Simulation summary

Calculations on Sm2Ni3Sn (P63/mmc) with PBE yield a volume of 18.1 Å³ per atom.
Calculations on SbB2N3 (C2/m) with LDA yield a theoretical band gap of 0.65 eV.
Calculations on ZrSiC2 (P3m1) with PBE yield a volume of 13.5 Å³ per atom.
Calculations on HfWMo2N4 (P2/m) with SevenNet-l3i5 (machine-learned potential) yield a bulk modulus of 303 GPa.
With PBEsol, we obtain for Hf3Ru3BiAs2 (P3) (+4.5% biaxial strain in (0001), no Poisson relaxation) a density of states within about 0.2 eV of the Fermi level of 0.586 states/eV per atom, an energy relative to the unstrained cell of 72.26 meV/atom and a mean in-plane stress, positive in tension of 13.10 GPa.
Calculations on Li2AuSn (F-43m) (biaxial ε∥ = +1.2%, (111) plane) with PBEsol yield a volume of 17.0 Å³ per atom. Experiment gives unstrained Li2AuSn (F-43m) a volume of 16.68 Å³/atom (diffraction).
Calculations on Ti3TaO8 (Immm) with SevenNet-l3i5 (machine-learned potential) yield a shear modulus (Hill average) of 93.52 GPa and a Young's modulus (Hill average) of 244.5 GPa.
With PET-OMat-S (machine-learned potential), we obtain for TaMo3CN (Cm) (+0.75% biaxial strain in the (001) plane) an energy relative to the unstrained cell of 1.654 meV/atom and a mean in-plane stress, positive in tension of 2.651 GPa.
Calculations on TiN (biaxial ε∥ = +3%, (001) plane) with PET-MAD-S 1.6 (machine-learned potential) yield an energy relative to the unstrained cell of 29.24 meV/atom and a mean in-plane stress, positive in tension of 15.21 GPa.
With rev-vdW-DF2, we obtain for VSn2Se6 (P-3m1) a magnetic moment of 0.13 μB per atom.
Calculations on HgB2TiO6 (R-3) with PW91 yield a theoretical band gap of 2.11 eV.
Calculations on BaMnO3 (P63cm) (-0.5% [0001] uniaxial strain) with PBE yield a magnetic moment of 0.60 μB per atom.
Calculations on Ti3MoCN (Imm2) (+3% uniaxial strain along [010]) with r²SCAN yield a longest distance from N to its first shell of neighbours of 2.193 Å and a mean transverse strain of -0.606 %.
With PBE, we obtain for Co3Al (P-3m1) (-2% uniaxial strain along [11-20]) a volume of 11.4 Å³ per atom.
Calculations on SnSi7C4Ge4 (P3m1) (-0.8% biaxial strain in the (0001) plane) with GFN1-xTB (tight binding) yield a volume of 16.8 Å³ per atom.
With GFN1-xTB (tight binding), we obtain for Ag2I3 (R-3c) a volume of 32.3 Å³ per atom.
Calculations on hexagonal CsCdBr3 with PBEsol (remark: doubtful) yield a birefringence (extraordinary less ordinary index) of 0.044.
With PBE, we obtain for SiSbAsO7 (P63) (+2.4% biaxial strain in (11-20), no Poisson relaxation) a mean distance to the nearest neighbour of 1.770 Å, a shortest distance from Si to its first shell of neighbours of 1.784 Å and a longest distance from Si to its first shell of neighbours of 1.849 Å.
Calculations on WSSe (P-6m2) (P-6m2 order with 5% unlike pairs) with HSE06 yield a theoretical band gap of 1.07 eV. In the lab, WSSe (P3m1) shows an optical gap of 1.9 eV (film, 1 layer, 0 K, photoluminescence).
With PBEsol, we obtain for RuCoAl2 (P4/mmm) (+1% [110] uniaxial strain) a mean transverse strain of -0.290 %.
Calculations on NbMoSi4 (Cmmm) with PET-OMat-S (machine-learned potential) yield a bulk modulus of 185 GPa.
Calculations on AlNbO4 (P-4m2) with r²SCAN yield a volume of 9.8 Å³ per atom.
Calculations on GaAlP2 (P3m1) (under uniaxial strain of +1.6% in the [0001] direction, other dimensions fixed) with BLYP yield an electron effective mass of 0.11 electron masses.
Calculations on Cs2SnBrI5 (I4mm) with PBEsol yield a formation energy of -1.19 eV per atom.
With PBE, we obtain for La2AlLuO6 (Pm) (+0.8% biaxial strain in the (001) plane) a longest distance from La to its first shell of neighbours of 2.555 Å and a strain normal to the (001) plane of -1.722 %.
Calculations on PbSnO3 (P4mm) with GLLB-SC yield a theoretical smallest direct gap of 4.152 eV. As measured, PbSnO3 (Fd-3m) has a band gap of 2.8 eV (powder, UV-vis diffuse reflectance).
Calculations on low quartz (SiO2) (+3% [1-100] uniaxial strain) with PBEsol yield a lattice constant a of 5.067 Å, a lattice constant c of 5.436 Å, a density of 2.519 g/cm³, a mean distance to the nearest neighbour of 1.621 Å, a shortest distance from Si to its first shell of neighbours of 1.620 Å and a longest distance from Si to its first shell of neighbours of 1.625 Å. As measured, unstrained SiO2 (quartz, P3121) has a = 4.9, c = 5.4 Å (single crystal). As measured, unstrained SiO2 (α-quartz (low quartz), P3121) has a density of 2.65 g/cm³.
With MACE-MPA-0 (machine-learned potential), we obtain for MnRh6Co (P-6m2) an elastic constant C44 of 74.15 GPa, a Poisson's ratio (Hill average) of 0.297, a longitudinal speed of sound in a polycrystal of 5.596 km/s, a transverse speed of sound in a polycrystal of 3.005 km/s and an elastic Debye temperature of 417.5 K.
With PBEsol, we obtain for ScYTi2O6 (R32) (pressure: 4.5 GPa) a density of states within about 0.2 eV of the Fermi level of 0.424 states/eV per atom, a spin polarisation near the Fermi level of 62.89 % and a largest spin moment on one atom of 0.678 μB.
With PET-OMAD-S+D3(BJ) (machine-learned potential), we obtain for WMoS4 (P-6m2) (+1.5% uniaxial strain along [0001]) an energy relative to the unstrained cell of 1.033 meV/atom and a uniaxial stress, positive in tension of 1.307 GPa.
Calculations on InGaSe2 (R3m) (biaxial ε∥ = +3%, (0001) plane) with PBE+D3(BJ) (remark: without LO-TO splitting) yield a highest zone-center phonon of 250 cm⁻¹.
Calculations on rock-salt RbBr (Fm-3m) (biaxial ε∥ = -1.5%, (110) plane) with PBEsol yield a theoretical band gap of 4.27 eV. When unstrained RbBr (rocksalt, Fm-3m) is measured, the band gap is 7.4 eV.